LiTiPtAl (F-43m) was studied in PBEsol, where its electron effective mass equals 0.71 electron masses.

Within PET-MAD-S 1.6 (machine-learned potential), WAgGa (P4/nmm) (remark: without LO-TO splitting) is found to have a highest zone-center phonon of 201 cm⁻¹.

Within r2SCAN+D3(BJ)-ATM, magnesium orthogermanate (#74) is found to have a volume of 10.2 Å³ per atom. Measurements on Mg2GeO4 (Fd-3m) find a volume of 10.01 Å³/atom (diffraction).

Ru2Pt (Immm) was studied in HISS, where its calculated band gap equals 0.00 eV.

LuAlSi2O7 (C2) was studied in AM05, where its volume equals 10.9 Å³ per atom.

Within HSE12s, DyCoSi3 (#107) is found to have a calculated band gap of 0.00 eV.

Within PBEsol, CsNbS3 (#38) is found to have a formation energy of -1.05 eV per atom.

Within rVV10, V2TiMoS8 (#25) is found to have a bulk modulus of 52 GPa.